DFT results

Crystal, Space group, Case, Functional, Remark, Result, experiment
Ba2SnTiO6, P4mm, started as Pm, r²SCAN, -, formation enthalpy -2.98 eV atom⁻¹, -
In2GaAlSb4, Pmm2, +1% uniaxial strain along [010], DFT-LDA, -, maximum distance from Sb to its first-shell neighbors 2.785 Å; mean lateral strain ε_lat -0.278 %, -
ordered MoSe0.75S1.25, Cm, -, PBE+D3(BJ), doubtful, electron effective mass m* 0.56 m_0, -
D022 VPd3, I4/mmm, "+2.4% biaxial strain in the (001) plane, other dimensions held", GGA-PBEsol, -, N(E) within ~0.2 eV of EF 0.862 states/eV per atom; Fermi-surface average of vF 2.792 10⁵ m/s; near-EF spin polarization 33.57 %; largest atomic spin magnetic moment 0.563 Bohr magnetons; average in-plane stress (tensile positive) 9.969 GPa, -
cubic perovskite CsGeBr3, -, -, r²SCAN, -, B0 26 GPa, -
ordered Ta0.5Nb0.5P, P-6m2, "+2.25% biaxial strain in the (0001) plane, other dimensions held", PBEsol+SOC, -, Fermi-surface average of vF 3.246 10⁵ m/s, -
Ba2YPaO6, Fm-3m, -, PET-MAD-S 1.6 (machine-learned potential), -, volume 17.0 Å³/atom, -
α-MgH2, P42/mnm, -, PET-OMat-S (machine-learned potential), -, volume 10.2 Å³/atom, volume = 10.27 Å³/atom (diffraction)